r2SCAN meta-GGA predicts that cubic perovskite BaMoO3 (remark: doubtful: it includes the strain energy of another functional's geometry) has a formation enthalpy of -2.66 eV per atom. When it is measured, the formation enthalpy is -1227 kJ/mol (give or take 0.031, at 298 K, by bomb calorimetry and emf). PET-OMat-S (machine-learned potential) predicts that tetragonal Ti2Nb2VN5 (I4mm) has a formation enthalpy of -1.27 eV per atom. DFT-LDA predicts that Al2NI (P-6m2) has a formation enthalpy of -0.46 eV per atom. PW91 gives hexagonal MoSeTe (P63mc) (remark: doubtful: it includes the strain energy of another functional's geometry) a formation enthalpy of -0.45 eV per atom. revPBE predicts that trigonal Ga3NP2 (P3m1) has a formation enthalpy of -0.25 eV per atom. DFT (PBE) gives tetragonal CoAgAl2 (P4/mmm) a formation enthalpy of -0.32 eV per atom. PBE+U gives cubic Cs2Fe2O3 (I213) a formation enthalpy of -1.49 eV per atom. r²SCAN+rVV10 gives MgCdSc4O8 (F-43m) (remark: doubtful: it includes the strain energy of another functional's geometry) a formation enthalpy of -3.41 eV per atom.